Computed values

| crystal | symmetry | case | functional | remark | result | expt. |
|---|---|---|---|---|---|---|
| MnP2GeSe6 | - | neutral Se vacancy in a sheet, 30-atom cell | hybrid DFT (HSE06) | - | conduction band minimum below the vacuum level 3.9 eV | - |
| B2 NiAl | Pm-3m | - | PET-OMat-S (machine-learned potential) | - | bulk modulus B 158 GPa | bulk modulus 158 GPa |
| scheelite-type ZrSiO4 | - | - | DFT (PBEsol) | - | computed Eg 4.2 eV | ZrSiO4 (body-centred tetragonal, I41/amd): band gap 6.5 eV (approximate) |
| hR6-CaSi2 | - | V_Si× (site 2 of 2), 24-atom simulation cell | DFT (PBE) | - | density of states N(E) averaged over approximately EF ± 0.4 eV 0.261 states/eV per atom | - |
| layered hexagonal AlN | P63/mmc | (10-10) surface, 14.3 Å film | DFT (PBE) | - | ionization energy 4.6 eV | AlN (P63mc): ionisation energy 9.5 eV (air-exposed epitaxial film, unchanged after sputter and anneal, synchrotron ARUPS) |
| NiAu | P4/mmm | (110) surface, 8.3 Å film | DFT (PBE) | - | WF 5.1 eV | - |
| Ti3Al2N5 | #12 | - | DFT (PBEsol) | - | density of states N(E) averaged over approximately EF ± 0.4 eV 0.322 states/eV per atom | - |
| LiAg3 | P63/mmc | - | DFT (PBEsol) | - | density of states N(E) averaged over approximately EF ± 0.4 eV 0.299 states/eV per atom | - |
| In2Ga2PAs2Sb | #25 | - | DFT (r2SCAN) | doubtful: it includes the strain energy of another functional's geometry | formation energy referenced to the Pmm2 phases of In4PAs2Sb and Ga4PAs2Sb 27.18 meV/atom | - |
| CoNiCu | #44 | - | DFT (PBEsol) | - | formation energy from the elements 0.1 eV atom⁻¹ | - |
| MnFe2 | #65 | (010)-oriented surface, film 4.0 angstroms in thickness | DFT (PBE) | doubtful | average distance from each atom to its closest neighbor 2.358 Å; film thickness (nucleus to nucleus) 2.077 Å; shortest nearest-neighbor distance 2.191 Å | - |
| Pt2S2SeTe | #156 | 2D sheet, 3L | DFT (PBE) | - | density of states N(E) averaged over approximately EF ± 0.2 eV 0.183 states/eV per atom | - |
| Ga2TeSe | #186 | 2D sheet, 1 monolayer | DFT (LDA) | doubtful | ionization energy 5.2 eV | - |
| B1 TiC | - | Sc_Ti, 1 out of 16 | DFT (r2SCAN) | - | lattice parameter a 4.352 Å; mean distance between the dopant and its 6 nearest neighbours 2.231 Å; volume change per atom 1.335 % | - |
| PtTe | P63/mmc | (10-10) surface, 14.6 Å film | DFT (PBE) | - | density of states N(E) averaged over approximately EF ± 0.2 eV 0.552 states/eV per atom | - |
| SiC | #156 | - | DFT (PBE) | - | computed Eg 0.6 eV | SiC (4H, P63mc): band gap 3.26 eV (below 5 K) |
| Sn3PbGe4Si4 | P1 | - | DFT (PBEsol) | - | volume 26 Å^3/atom | - |
| FeB-type TiSi | - | (001)-oriented surface, film 10.0 angstroms in thickness | AM05 | - | computed Eg 0.0 eV | bulk TiSi (Pnma): band gap 0 eV (metallic, no gap) |
| Cd3SSeTe | #8 | (010)-oriented surface, film 6.5 angstroms in thickness | DFT (PBEsol) | - | surface energy γ 0.3 J m-2 | - |
| Au2Cu3 | #12 | (001)-oriented surface, film 16.7 angstroms in thickness | PW91 | doubtful: it includes the strain energy of another functional's geometry | surface energy γ 1.4 J m-2 | Cu0.6Au0.4 (alloy): mean surface energy 0.93 J/m² (1123 K) |
| Ti3Nb2N5 | #139 | (110)-oriented surface, film 8.6 angstroms in thickness | DFT (PBEsol) | - | WF 3.0 eV | - |
| GeSi2O6 | #5 | B_Si, 12.5% B doping | DFT (PBEsol) | - | lattice parameter a 8.623 Å; b-axis lattice constant 4.843 Å; c lattice constant 5.437 Å; mean distance between the dopant and its 4 nearest neighbours 1.468 Å; volume change per atom -3.196 % | - |
| L12 Ni3Fe | - | (111)-oriented surface, film 4.1 angstroms in thickness | vdW-DF-C09 | - | net magnetic moment μ 1.2 μB per atom | - |
| beta-MoB | - | (001)-oriented surface, film 9.2 angstroms in thickness | DFT (PBE) | doubtful: it includes the strain energy of another functional's geometry | surface energy γ 3.5 J m-2 | - |
| omega-phase Ti | - | (10-10)-oriented surface, film 12.9 angstroms in thickness | DFT (PBE) | - | density of states N(E) averaged over approximately EF ± 0.2 eV 1.370 states/eV per atom | - |
| Li4Cl3F | #221 | - | DFT (PBE) | - | volume 15 Å^3/atom | - |
| Li2ZrN2 | #164 | V_Zr×, 45-atom simulation cell | revPBE | - | computed max. energy gap near EF 1.902 eV; computed electronic gap between occupied and empty levels 0.000 eV | - |
| Ti2NBr | #187 | (11-20)-oriented surface, film 9.3 angstroms in thickness | DFT (PBE) | - | average distance from each atom to its closest neighbor 2.205 Å; film thickness (nucleus to nucleus) 9.519 Å; shortest nearest-neighbor distance 1.969 Å | - |
| Mg4CdCuO6 | #10 | N_O (site 1 of 4), 16.7% N doping | HSEsol | - | computed max. energy gap near EF 1.046 eV; computed electronic gap between occupied and empty levels 0.279 eV; maximum atom-resolved spin moment 0.696 Bohr magnetons | - |
| BiSb3Te6 | #8 | (010)-oriented surface, film 8.5 angstroms in thickness | DFT (PBEsol) | - | surface energy γ 0.3 J m-2 | - |
| YBr3 | C2/m | sheet, 1 layer | DFT (LDA) | - | ionization energy 7.6 eV | - |
| BaSrPb6 | #225 | - | LAK | - | density of states N(E) averaged over approximately EF ± 0.4 eV 0.418 states/eV per atom | - |